First-principles data

formula	symmetry	system	method	remark	volume [Å³ per atom]	measured
L10 PdAg	-	-	PBEsol	-	15.5	-
white tin (Sn)	-	-1% equibiaxial strain in (001)	r2SCAN	-	27.2	unstrained Sn (I41/amd): volume = 27.06 Å³/atom (298 K, diffraction)
Ag	Im-3m	-	PET-MAD-S 1.6 (machine-learned potential)	-	17.6	Ag (Fm-3m): volume = 16.87 Å³/atom (diffraction)
Al₄Ag	I4/mmm	-	PBEsol	-	16.2	-
GaSc₂N₃	Immm	-	r2SCAN	-	10.9	-
delafossite CuInO2	R-3m	-	PET-OMAD-S (machine-learned potential)	-	13.7	volume = 13.60 Å³/atom (diffraction)
PtCu3	Pm-3m	-	MEAM (force field)	-	12.7	-
PbCd	P4/mmm	-	PBEsol	-	26.0	-
α-Ti	P63/mmc	+3% biaxial strain in the (0001) plane	PW91	-	17.8	unstrained Ti (P63/mmc): volume = 17.66 Å³/atom (diffraction)
AlBAs₂	P-4m2	-	PBE	-	18.5	-
K	Im-3m	-	PBEsol	doubtful	70.7	volume = 72.23 Å³/atom (78 K, diffraction)
rock salt YAs	-	-3% equibiaxial strain in (001)	r2SCAN	-	23.5	unstrained YAs (Fm-3m): volume = 24.21 Å³/atom (diffraction)